Computed values

Task: estimate the r²SCAN result for substitutional Nb on the Hf site (Nb_Hf) in Hf2InN [No. 194] (substituted fraction x = 1/16) (remark: doubtful).
Answer: substitution energy 0.83 eV

Task: estimate the r²SCAN+D3(BJ) result for an ultrathin sheet of BiCuSeTe [No. 166] (1-layer slab).
Answer: CBM depth below vacuum 4.48 eV

Q: What does mBEEF give for AlCuMnPt (110) [No. 216] (10.6 Å slab)?
A: The average DOS within approximately ±0.2 eV of the Fermi level is 0.410 states/eV per atom, the spin polarisation in the vicinity of the Fermi level is -15.36 % and the largest local spin magnetic moment μ_spin is 4.194 μB.

Q: What does PBEsol give for a neutral Al vacancy (site 2 of 10) in AgAl5 [P3m1] (48-atom cell, Al-rich)?
A: The formation energy is 0.53 eV.

Task: estimate the LDA result for substitutional In on the Al site (In_Al) (7-fold site) in Al7La3Mg2 [No. 166] (substituted fraction x = 1/28) (remark: doubtful: it includes the strain energy of another functional's geometry).
Answer: substitution energy -0.05 eV

Q: What does r²SCAN give for substitutional Ge on the Sn site (Ge_Sn) (site 2 of 2) in NbPd12Sn3 [No. 123] (substituted fraction x = 1/6)?
A: The a-axis lattice constant is 3.972 Å, the lattice parameter c is 15.91 Å, the ⟨d_NN⟩ (dopant site, 12-fold coordination) is 2.810 Å and the per-atom volume change ΔV/V_0 is -0.863 %.

Q: What does r²SCAN give for substitutional Tl on the In site (Tl_In) (site 2 of 2) in InPd [No. 191] (substituted fraction x = 1/18)?
A: The average DOS within approximately ±0.4 eV of the Fermi level is 0.388 states/eV per atom.

Q: What does r²SCAN give for Co2CrFe (100) [No. 119] (5.2 Å slab) (remark: doubtful)?
A: The total magnetic moment per atom is 1.83 μ_B/atom.

Q: What does optB88-vdW give for substitutional Se on the As site (Se_As) (site 3 of 3) in Al5As3BN3 [No. 156] (substituted fraction x = 1/12) (remark: doubtful: it includes the strain energy of another functional's geometry)?
A: The substitution energy is -0.36 eV.

Task: estimate the mBEEF result for a neutral O vacancy (site 12 of 12) in PbBi3Fe3TiO12 [P1] (40-atom cell) (remark: not the ground state).
Answer: net spin magnetisation per cell 28 μB and largest local spin magnetic moment μ_spin 4.006 μB

Task: estimate the BEEF-vdW result for FeRh4 [No. 139] (remark: not the ground state).
Answer: average DOS within approximately ±0.2 eV of the Fermi level 1.387 states/eV per atom, spin polarisation in the vicinity of the Fermi level 0.71 % and largest local spin magnetic moment μ_spin 2.738 μB

Task: estimate the r²SCAN+SOC result for Ga5PtSc3 [No. 189].
Answer: average DOS within approximately ±0.4 eV of the Fermi level 0.239 states/eV per atom

Q: What does HSE06 give for BiTeU (001) [No. 129] (8.9 Å slab) (remark: doubtful: it includes the strain energy of another functional's geometry)?
A: The E_surf is 0.33 J/m².

Task: estimate the PET-OMat-S (machine-learned potential) result for substitutional Hf on the Y site (Hf_Y) (next to 2 Al and 6 Zn) in AlY4Zn3 [No. 47] (substituted fraction x = 1/16).
Answer: substitution energy 0.69 eV

Q: What does MACE-MPA-0 (machine-learned potential) give for CuHfZr2 [No. 123] (remark: without LO-TO splitting)?
A: The highest optical phonon frequency at Γ is 151 1/cm.

Q: What does PBEsol give for substitutional Te on the Sb site (Te_Sb) (site 2 of 4) in Ga2In3PSb4 [No. 160] (substituted fraction x = 1/16)?
A: The substitution energy is -0.03 eV.

Task: estimate the r²SCAN result for AuHfIn [No. 63].
Answer: formation energy from the elements -0.38 eV per atom

Task: estimate the r²SCAN result for Cd substituting for Ga (12-fold site) in CaPtGa5 [P4/mmm] (1 in 20).
Answer: average DOS within approximately ±0.4 eV of the Fermi level 0.286 states/eV per atom

Q: What does BLYP give for neutral Xe in an interstitial position (Xe_i) in AgSc2Si2 [No. 127] (30-atom cell, μ_i = μ_i(pure element)) (remark: doubtful: it includes the strain energy of another functional's geometry)?
A: The formation energy is 7.67 eV.

Task: estimate the HSE06 result for KRb3Li4Te4 [I4mm].
Answer: G_H 11.43 GPa, Young's modulus E in the Hill approximation 28.58 GPa, enthalpy of mixing ΔH_mix from the P4/nmm end members RbLiTe and KLiTe 1.940 meV/atom, ν (Hill average) 0.250, polycrystalline longitudinal sound velocity 3.079 km s⁻¹ and polycrystalline transverse sound velocity 1.777 km s⁻¹

Task: estimate the r²SCAN+rVV10 result for substitutional Mn on the Sb site (Mn_Sb) (3-fold site) in AsS2Sb2 [No. 12] (substituted fraction x = 1/12) (remark: doubtful: it includes the strain energy of another functional's geometry).
Answer: substitution energy 0.13 eV

Q: What does SevenNet-0 (machine-learned potential) give for InGaAl2B2Sb6 [P1]?
A: The formation energy from the elements is 0.17 eV per atom.

Experiment gives undoped N3PZn2 (Cmc21) a band gap of 3.8 eV (powder, 295 K, diffuse reflectance).
Task: estimate the GW (G0W0@HSE06) result for substitutional Co on the P site (Co_P) in wurtzite-derived N3PZn2 (substituted fraction x = 1/6).
Answer: theoretical max. energy gap near E_F 2.701 eV and theoretical occupied-unoccupied gap 2.701 eV

Task: estimate the r²SCAN result for a neutral Zn-on-Tl antisite in LiTlZnSe2 [C2/m] (30-atom cell).
Answer: average displacement of first-nearest-neighbor atoms away from the defect site -0.006 Å and maximum atomic displacement in the host lattice 0.449 Å

Task: estimate the LDA+U result for N4Sc3Ti [No. 65].
Answer: average DOS within approximately ±0.4 eV of the Fermi level 0.183 states/eV per atom

Task: estimate the r²SCAN result for Pt4Cu2Al9 [P3m1].
Answer: a-axis lattice constant 4.207 Å and lattice parameter c 15.26 Å

Q: What does HSE06 give for a neutral P antisite on the C site (P_C) (next to 3 Ti and 3 V) in C2P2Ti3V [No. 156] (calculated in a cell of 32 atoms)?
A: The average DOS within approximately ±0.4 eV of the Fermi level is 0.293 states/eV per atom.

Task: estimate the PBEsol result for Sn substituting for Sb (site 3 of 3) in In2Al4As3Sb3 [P3m1] (1 in 12) (remark: doubtful: the moment doesn't fit the electron count, so bands are partly filled on this k-mesh).
Answer: theoretical occupied-unoccupied gap 0.000 eV

Task: estimate the r²SCAN+rVV10 result for B2Ba2CoO6 (100) [No. 12] (4.2 Å slab) (remark: not the ground state).
Answer: largest local spin magnetic moment μ_spin 2.594 μB

Q: What does PET-OMAD-S+D3(BJ) (machine-learned potential) give for Hf4TiSSe9 [Cm]?
A: The G_H is 33.18 GPa, the Young's modulus E in the Hill approximation is 79.82 GPa and the ν (Hill average) is 0.203.

Task: estimate the PBEsol result for La3W2N6 [I4/mmm].
Answer: average DOS within approximately ±0.4 eV of the Fermi level 0.353 states/eV per atom

Q: What does rev-vdW-DF2 give for Cu2SnSr (10-10) [No. 194] (7.6 Å slab)?
A: The E_surf is 0.96 J/m².